CeCoIn5 (P4/mmm): theory against experiment

Band gap: calculated: r2SCAN meta-GGA 0.00 eV; DFT (PBE) 0.00 eV | lab: 0 eV (a metal, no gap)
Bulk modulus: calculated: revPBE 60.1 GPa; revPBE+D3 75.8 GPa; r2SCAN+D3 69.6 GPa; BLYP 49.3 GPa; r2SCAN+D4 68.1 GPa; DFT (PBE) 65.8 GPa; RPBE 58 GPa; PET-OMat, Reuss's bound at 300 K, on a structure that the potential relaxed and DFT didn't 62.4 GPa; DFT (PBEsol) 78.5 GPa; r2SCAN+rVV10 69.8 GPa; vdW-DF2 47.4 GPa; r2SCAN meta-GGA 65.4 GPa; DFT-LDA 86.4 GPa; revTPSS 80.1 GPa | lab: 78.2 GPa (tetragonal HoCoGa5 type, powder, 295 K, high-pressure x-ray diffraction); 72.8 GPa
Volume: calculated: r2SCAN+D3 22.54 Å³/atom; PBE0 23.78 Å³/atom; vdW-DF3-opt2 22.59 Å³/atom; revPBE+D3 22.13 Å³/atom; DFT (PBEsol) 22.02 Å³/atom; BLYP 25.12 Å³/atom; RPBE 24.11 Å³/atom; optB88-vdW 23.21 Å³/atom; vdW-DF-cx 22.2 Å³/atom; optB86b-vdW 22.59 Å³/atom; DFT-LDA 21.29 Å³/atom; r2SCAN meta-GGA 22.99 Å³/atom; DFT (PBE) 23.29 Å³/atom; HSE06 hybrid DFT 23.92 Å³/atom | lab: 22.80 Å³/atom (diffraction)